DFT results

compound  symmetry  system  observed  method  remark  result
Ta3Co2Ga6  Pmmn  -  -  PBE  -  largest spin moment on one atom 0.000 μB
BaSrMn2O6  Fm-3m  -  -  optB86b-vdW  not the ground state  largest spin moment on one atom 2.679 μB
InCrBr3  P21/c  (001) plane strained biaxially by -1.5%, remaining dimensions unchanged  -  rev-vdW-DF2  -  largest spin moment on one atom 3.637 μB; energy relative to the unstrained cell 2.151 meV/atom; mean in-plane stress, positive in tension -0.754 GPa
VCuI2F  C2/m  -  -  PBEsol  doubtful: differences from other cells or methods may come from unequal k-meshes, smearings or other settings  largest spin moment on one atom 1.923 μB
Mn2Au3Ni3  P-4m2  lattice parameters set to Mn2Pd3Ni3 values  -  LDA  -  largest spin moment on one atom 3.556 μB
α-Cr2O3  -  [11-20] axis strained uniaxially by +2.25%  unstrained Cr2O3 (R-3c): ordered moment 2.8 μB (for Cr, 4.2 K)  r2SCAN  -  largest spin moment on one atom 2.301 μB
LaBCrO5  P31  -  -  PBE+U  -  largest spin moment on one atom 2.010 μB
CrNbO4  Cmcm  lattice parameters set to CrVO4 values  -  PBE  -  largest spin moment on one atom 2.748 μB
VCuBr2F  P2/m  -  -  r2SCAN  -  largest spin moment on one atom 2.661 μB
Tl2MnGe2O6  Fdd2  -  -  PBE+U  -  largest spin moment on one atom 4.560 μB
KCrS2  R-3m  biaxially strained by -1.2% in the (0001) plane  unstrained KCrS2 (R-3m): ordered moment 3.04 μB (for Cr, by neutron scattering)  PBEsol  -  largest spin moment on one atom 2.725 μB; energy relative to the unstrained cell 2.706 meV/atom; mean in-plane stress, positive in tension -1.646 GPa
FeO  I-4m2  6 GPa  FeO (Fm-3m): ordered moment 4.03 μB (for Fe, for the composition Fe₀.₉₉O, at 8 K, by neutron diffraction, on a powder)  HSEsol  -  largest spin moment on one atom 2.913 μB
HoOs2Sn2  I4/mmm  at 1 GPa  -  PBEsol  -  largest spin moment on one atom 3.547 μB
Ag6MnFe2O6  C2/c  -  -  PBE+U  -  largest spin moment on one atom 4.530 μB
HgMn6VO12  P-1  -  -  r2SCAN  -  largest spin moment on one atom 3.870 μB
BaFe2ZrO6  P4/mmm  -  -  PBE  doubtful  largest spin moment on one atom 1.844 μB
CdMnSe2  P3m1  -  -  PBE  -  largest spin moment on one atom 4.306 μB
CsTlCoO2  Cccm  -  -  PBE+U  -  largest spin moment on one atom 2.600 μB
Li4TaCo3O8  R-3m  -  -  PBEsol  -  largest spin moment on one atom 2.671 μB
NbRe3S6Se2  P3m1  -  -  PBE+D3(BJ)  doubtful  largest spin moment on one atom 0.158 μB
K3MnF6  P-1  -  -  PBE+U  -  largest spin moment on one atom 3.820 μB
ZrCoP  Pnma  -  -  PBE  -  largest spin moment on one atom 0.000 μB
CaRuO2S  P4/mmm  -  -  PBEsol  doubtful  largest spin moment on one atom 0.012 μB
Sb2RuAlO6  C2/m  at 3 GPa  -  PBEsol  doubtful  largest spin moment on one atom 0.425 μB
ZrV6Pb2O18  P1  -  -  PBE+U  -  largest spin moment on one atom 1.030 μB
CoNiO2  P4/mmm  -  -  HSE06  not the ground state  largest spin moment on one atom 2.707 μB
Mn2STe  P3m1  -  -  HSEsol  not the ground state  largest spin moment on one atom 4.540 μB
Mg2Co2ZnO5  P1  -  -  r2SCAN  -  largest spin moment on one atom 2.600 μB
MnAs2O6  P-31m  -0.8% uniaxial strain along [11-20]  -  PBE  -  largest spin moment on one atom 4.519 μB; energy relative to the unstrained cell 0.596 meV/atom; uniaxial stress, positive in tension -2.007 GPa
NaCrAsO4  P-1  -  -  r2SCAN  -  largest spin moment on one atom 3.690 μB
MgCd2MnS4  Pm  +3.6% [100]/[001] shear strain  -  PBE  -  largest spin moment on one atom 4.192 μB
NaMnSb  P4/nmm  [110] axis strained uniaxially by +2%  unstrained NaMnSb (P4/nmm): ordered moment 4.08 μB (for Mn, at 24 K, by neutron diffraction)  PBEsol  -  largest spin moment on one atom 3.620 μB; energy relative to the unstrained cell 1.505 meV/atom; uniaxial stress, positive in tension 1.016 GPa